Calculated properties

## MgPb₃S₃Se (space group No. 160)
DFT-PBEsol results
electron band mass: 0.25 m_e

## wurtzite ZnS (space group P63mc)
CHGNet 0.3.0+D3(BJ) (machine-learned potential) results
mean atomic volume: 20 A^3/atom
measured: volume 19.81 Å³/atom (diffraction)

## RbTaF₆ (rubidium tantalum fluoride) (space group No. 225), +1% axial strain in the [111] direction
DFT (r2SCAN) results
a-axis length: 9.440 Å
ρ: 3.004 g/cm3
nearest-neighbor distance averaged over all atoms: 2.020 Å
smallest first-neighbour distance of fluorine: 1.907 Å
longest F bond length in the first coordination shell: 1.907 Å
average lateral strain: -0.467 %

## Nb-Pd compound Nb₂Pd (space group No. 140)
hybrid DFT (HSE06) results
mean atomic volume: 17 A^3/atom

## PbMg4SeTe4 (space group I4/mmm), at 2 GPa
DFT (r2SCAN) results
theoretical E_gap: 0.8 eV

## HfCuZn6 (space group P4/mmm)
hybrid DFT (HSE06) results
elastic stiffness constant C33: 133.2 GPa
elastic stiffness constant C44: 59.52 GPa
VRH Poisson's ratio: 0.292
longitudinal sound velocity vl (polycrystalline): 4.276 km s⁻¹
aggregate shear-wave velocity VS: 2.317 km s⁻¹
Debye temperature from elastic constants: 311.1 K

## ScSi (scandium silicide) (space group No. 62)
r²SCAN-L results
formation enthalpy: -0.8 eV per atom

## ReB₂ (rhenium boride) (space group No. 166), +0.8% (101̄0) biaxial strain
PET-OMAD-S (machine-learned potential) results
remark: without LO-TO splitting
ω_max(Γ): 930 1/cm